- CoPt2NiAl4 (space group #107), +2% biaxial strain in the (001) plane: r2SCAN meta-GGA electronic density of states near the Fermi level (within about 0.2 eV) 0.354 states/eV per atom, spin polarization near the Fermi level -17.33 %, maximum site-projected spin moment 1.349 Bohr magnetons
- cubic perovskite LaAlO3: WC calculated bandgap 3.4 eV [experiment: LaAlO3 (R-3c): band gap 5.6 eV (single crystal, optical measurement)]
- Sr2MoWO8 (space group #82): mBJ (remark: doubtful) hole effective mass (harmonic mean over directions) 3.284 m0
- rock salt InN (space group #225): PET-MAD-S 1.6 (machine-learned potential) (remark: without LO-TO splitting) ω_max(Γ) 285 cm⁻¹ [experiment: InN (F-43m): highest zone-centre phonon 457 cm⁻¹ (film, Raman scattering)]
- MgFeF4 (space group #65): PET-OMat-S (machine-learned potential) shear modulus (VRH average) 38.26 GPa, E_Hill 100.9 GPa
- MnCoNi2 (space group #47), -1.6% biaxial strain in the (001) plane: DFT (PBE) (remark: not the ground state) electronic density of states near the Fermi level (within about 0.2 eV) 1.005 states/eV per atom, average Fermi velocity 2.488 10⁵ m/s, spin polarization near the Fermi level -15.10 %, maximum site-projected spin moment 3.035 Bohr magnetons, energy difference ΔE with respect to the unstrained lattice 6.506 meV atom⁻¹, average of the two in-plane principal stresses (tension taken as positive) -5.269 GPa
- CsAgO (space group #139): r2SCAN meta-GGA mean atomic volume 27 Å^3/atom [experiment: volume 26.96 Å³/atom (diffraction)]
- CeAu4Si2 (space group Cmmm), +3% biaxial strain in the (100) plane, other dimensions held: SevenNet-l3i5 (machine-learned potential) energy difference ΔE with respect to the unstrained lattice 22.84 meV atom⁻¹, average of the two in-plane principal stresses (tension taken as positive) 5.877 GPa
- Co3PdSi8 (space group Pmmm): PET-OMat-S (machine-learned potential) mean atomic volume 14 Å^3/atom
- BiGaO3 (space group I4/mcm), on the lattice of LuGaO3: DFT (PBEsol) electron effective mass 0.23 m0
- CuCl2, sheet, -3% uniaxial strain in its plane, at right angles to a shortest lattice vector: r2SCAN meta-GGA (remark: doubtful) electron affinity (EA) 6.3 eV
- Ir2Cu (space group #140): revPBE (remark: doubtful: it includes the strain energy of another functional's geometry) formation energy 0.5 eV atom⁻¹